Fr2AgGaF6 (Fm-3m), -0.75% biaxial strain in the (111) plane by HSE06 hybrid DFT => unit-cell parameter a 8.976 angstrom, density 6.775 g cm⁻³, average nearest-neighbor distance ⟨d_NN⟩ 2.234 angstrom, shortest F–neighbor distance in the first coordination shell 1.917 angstrom, longest F bond length in the first coordination shell 1.917 angstrom, ε_⊥ (normal to the (111) plane) 0.682 %
full-Heusler FeCo2Ga, +0.75% uniaxial strain along [111] by r2SCAN meta-GGA => unit-cell parameter a 5.680 angstrom, density 8.826 g cm⁻³, average nearest-neighbor distance ⟨d_NN⟩ 2.454 angstrom, shortest Fe–neighbor distance in the first coordination shell 2.454 angstrom, longest Fe bond length in the first coordination shell 2.475 angstrom, mean ε_trans -0.153 % [measured: unstrained FeCo2Ga (Fm-3m): a = 5.737 Å]
SnMgSe2 (P63mc) by r²SCAN+rVV10 => unit-cell parameter a 4.115 angstrom, c-axis lattice parameter 15.35 angstrom, density 4.439 g cm⁻³, average nearest-neighbor distance ⟨d_NN⟩ 2.632 angstrom, shortest Mg–neighbor distance in the first coordination shell 2.539 angstrom, longest Mg bond length in the first coordination shell 2.640 angstrom
LuSnO2 (C2/m) by r2SCAN meta-GGA => unit-cell parameter a 5.820 angstrom, b lattice parameter 3.358 angstrom, c-axis lattice parameter 7.051 angstrom, density 8.165 g cm⁻³, average nearest-neighbor distance ⟨d_NN⟩ 2.243 angstrom, average distance between Lu and its 6 nearest neighbours 2.225 angstrom
Zr2RuZn (P4/mmm) by r2SCAN meta-GGA => unit-cell parameter a 3.274 angstrom, c-axis lattice parameter 6.666 angstrom, density 8.111 g cm⁻³, average nearest-neighbor distance ⟨d_NN⟩ 2.840 angstrom
Zn2YSi2 (P4/mmm) by r2SCAN meta-GGA => unit-cell parameter a 3.991 angstrom, c-axis lattice parameter 5.444 angstrom, density 5.281 g cm⁻³, average nearest-neighbor distance ⟨d_NN⟩ 2.540 angstrom, average distance between Zn and its 8 nearest neighbours 2.684 angstrom
MnV2S6 (C2/m) by rVV10 => unit-cell parameter a 14.99 angstrom, b lattice parameter 3.227 angstrom, c-axis lattice parameter 7.035 angstrom, density 3.621 g cm⁻³, average nearest-neighbor distance ⟨d_NN⟩ 2.310 angstrom, lattice angle β of the conventional cell 109.8 deg
ordered Sn0.125Si0.875C (R3m) by r2SCAN meta-GGA => unit-cell parameter a 3.140 angstrom, c-axis lattice parameter 61.88 angstrom, density 3.879 g cm⁻³, average nearest-neighbor distance ⟨d_NN⟩ 1.893 angstrom
I2Cl (C2) by rVV10 => unit-cell parameter a 6.970 angstrom, b lattice parameter 5.164 angstrom, c-axis lattice parameter 12.67 angstrom, density 4.303 g cm⁻³, average nearest-neighbor distance ⟨d_NN⟩ 2.691 angstrom, average distance between Cl and its 2 nearest neighbours 2.657 angstrom
dilithium peroxide (P-6m2), at 4 GPa by r2SCAN meta-GGA => unit-cell parameter a 3.044 angstrom, c-axis lattice parameter 3.880 angstrom, density 2.447 g cm⁻³, average nearest-neighbor distance ⟨d_NN⟩ 1.773 angstrom, shortest Li–neighbor distance in the first coordination shell 1.917 angstrom, longest Li bond length in the first coordination shell 2.114 angstrom [measured: LiO (P63/mmc) at ambient pressure: density 2.26 g/cm³]
B3P2Sb (Imm2), +3.6% uniaxial strain along [100] by DFT (PBEsol) => unit-cell parameter a 3.469 angstrom, b lattice parameter 10.05 angstrom, c-axis lattice parameter 4.718 angstrom, density 4.363 g cm⁻³, average nearest-neighbor distance ⟨d_NN⟩ 2.000 angstrom, shortest B–neighbor distance in the first coordination shell 1.953 angstrom
wurtzite boron monophosphide by r2SCAN meta-GGA => unit-cell parameter a 3.188 angstrom, c-axis lattice parameter 5.290 angstrom, density 2.981 g cm⁻³, average nearest-neighbor distance ⟨d_NN⟩ 1.957 angstrom, shortest B–neighbor distance in the first coordination shell 1.957 angstrom, longest B bond length in the first coordination shell 1.979 angstrom [measured: BP (cubic, F-43m): density 2.97 g/cm³]
ordered ZrTa0.5Nb0.5Ge (Immm), -1.5% biaxial strain in the (001) plane by r2SCAN meta-GGA => unit-cell parameter a 3.785 angstrom, b lattice parameter 3.837 angstrom, c-axis lattice parameter 15.05 angstrom, density 9.142 g cm⁻³, average nearest-neighbor distance ⟨d_NN⟩ 2.746 angstrom, shortest Nb–neighbor distance in the first coordination shell 2.695 angstrom
nickel monogermanide (P213) by r2SCAN meta-GGA => unit-cell parameter a 4.672 angstrom, density 8.556 g cm⁻³, average nearest-neighbor distance ⟨d_NN⟩ 2.423 angstrom
face-centered cubic metallic rhodium by r2SCAN meta-GGA => unit-cell parameter a 3.805 angstrom, density 12.41 g cm⁻³, average nearest-neighbor distance ⟨d_NN⟩ 2.690 angstrom, average distance between Rh and its 12 nearest neighbours 2.690 angstrom [measured: a = 3.8 Å (fcc), density 12.5 g/cm³ (293 K)]
TiSi3C4 (R3m), at 16 GPa by r2SCAN meta-GGA => unit-cell parameter a 3.057 angstrom, c-axis lattice parameter 30.50 angstrom, density 3.635 g cm⁻³, average nearest-neighbor distance ⟨d_NN⟩ 1.862 angstrom, shortest Ti–neighbor distance in the first coordination shell 1.943 angstrom, longest Ti bond length in the first coordination shell 2.028 angstrom